formula, symmetry, experiment, method, remark, result
AgGa2AsP4, No. 121, -, HSE06+D3, -, calculated smallest direct gap 1.84 eV; calculated energy gap including spin-orbit interaction 1.45 eV; density 4.64 g/cc; decomposition energy ΔEd (compound minus competing phases) 153 meV per atom
NOF, Pnma, -, HSE06, -, calculated smallest direct gap 4.81 eV
Al2SnO5, C2/c, -, HSE06, -, calculated smallest direct gap 5.21 eV; calculated energy gap including spin-orbit interaction 5.18 eV
Cs3TlI4, No. 229, -, HSE06, -, calculated smallest direct gap 3.78 eV; calculated energy gap including spin-orbit interaction 2.85 eV
Pb2Dy2O7, Fd-3m, -, HSE06, 4f levels left out, calculated smallest direct gap 2.29 eV; calculated energy gap including spin-orbit interaction 2.25 eV
NZP-type calcium titanium phosphate, -, -, HSE06, -, calculated smallest direct gap 4.64 eV
KMg2BiSe, No. 63, -, HSE06, -, calculated smallest direct gap 2.09 eV
TiV2O3, No. 164, -, HSE06, -, calculated smallest direct gap 1.55 eV
Li3Sc4Ni4Zn3Sb7, No. 44, -, HSE06, -, calculated smallest direct gap 0.34 eV; density 6.07 g/cc; decomposition energy ΔEd (compound minus competing phases) 37 meV per atom
CuTa3O8, No. 2, -, HSE06, -, calculated smallest direct gap 2.11 eV
gadolinium zirconate, No. 227, -, HSE06, -, calculated smallest direct gap 4.71 eV
germanium dioxide, No. 15, "GeO2 (rutile, P42/mnm): optical gap = 5.35 eV (direct-allowed transition); GeO2 (α): density = 6.239 g/cm³", B3LYP, -, calculated smallest direct gap 5.37 eV; density 4.22 g/cc; decomposition energy ΔEd (compound minus competing phases) 46 meV per atom
Y2(CN2)3, C2/m, -, HSE06, -, calculated smallest direct gap 3.80 eV; calculated energy gap including spin-orbit interaction 3.61 eV; density 3.53 g/cc; decomposition energy ΔEd (compound minus competing phases) 19 meV per atom
CaAs2O6, No. 162, -, HSE06, -, calculated smallest direct gap 5.97 eV; calculated energy gap including spin-orbit interaction 5.67 eV
NaPTeO5, P-1, "band gap = 3.83 eV (powder, 298 K, UV-vis-NIR diffuse reflectance)", HSE06, -, calculated smallest direct gap 5.13 eV
ordered Ga0.25Al0.75N, No. 215, "Ga0.25Al0.75N (alloy, wurtzite, P63mc): band gap = 5.25 eV (film, 300 K, deep-UV photoluminescence)", HSE06, -, calculated smallest direct gap 4.63 eV; calculated energy gap including spin-orbit interaction 4.62 eV
Pt2HfO6, No. 58, -, HSE06, -, calculated smallest direct gap 2.40 eV
AgZnAuSiTe4, No. 82, -, HSE06, -, calculated smallest direct gap 1.13 eV; density 6.35 g/cc; decomposition energy ΔEd (compound minus competing phases) 17 meV per atom
lanthanum oxide, No. 167, "La2O3 (C-form, Ia-3): optical gap = 5.6 eV (film, onset of strong absorption, UV absorption edge); La2O3 (P-3m1): band gap = 6.0 eV (approximate), density = 6.51 g/cm³ (theoretical full density)", HSE06, -, calculated smallest direct gap 5.52 eV; calculated energy gap including spin-orbit interaction 5.20 eV; density 6.16 g/cc; decomposition energy ΔEd (compound minus competing phases) 57 meV per atom
BiRhSe, No. 61, -, HSE06, -, calculated smallest direct gap 0.80 eV
cadmium tin phosphide chalcopyrite, -, "band gap = 1.17 eV (chalcopyrite, direct, lowest interband transition A), band gap = 1.23 eV (77 K, direct, A transition, photoluminescence), density = 4.85 g/cm³ (chalcopyrite, 298 K, X-ray)", HSE06, -, calculated smallest direct gap 1.17 eV; calculated energy gap including spin-orbit interaction 1.16 eV; density 4.77 g/cc; decomposition energy ΔEd (compound minus competing phases) -17 meV per atom
GeSi3O8, P3221, -, HSE06, -, calculated smallest direct gap 7.03 eV; calculated energy gap including spin-orbit interaction 6.97 eV
BPH4, P31, -, HSE06, -, calculated smallest direct gap 6.64 eV
ThRu4As10P2, No. 44, -, HSE06, -, calculated smallest direct gap 0.89 eV
ordered CuSn0.5Si0.5S2, No. 152, -, r2SCANh, -, calculated smallest direct gap 2.50 eV; calculated energy gap including spin-orbit interaction 2.08 eV; density 4.13 g/cc; decomposition energy ΔEd (compound minus competing phases) 36 meV per atom
Li3CaSbO5, No. 2, -, r²SCAN, -, calculated smallest direct gap 4.18 eV
NiPS, No. 60, -, HSE06+D3, -, calculated smallest direct gap 1.87 eV; density 4.52 g/cc; decomposition energy ΔEd (compound minus competing phases) 41 meV per atom
Pb6UO12, No. 146, -, HSE06, -, calculated smallest direct gap 1.82 eV; calculated energy gap including spin-orbit interaction 1.74 eV
ZnBeS2, No. 122, -, HSE06, -, calculated smallest direct gap 4.12 eV
Pt3IrS8, No. 10, -, HSE06, -, calculated smallest direct gap 1.04 eV
GeSeS, I212121, -, HSE06, -, calculated smallest direct gap 2.91 eV
RuOsIr4Zn2Ga4Ge4, No. 34, -, HSE06, -, calculated smallest direct gap 0.37 eV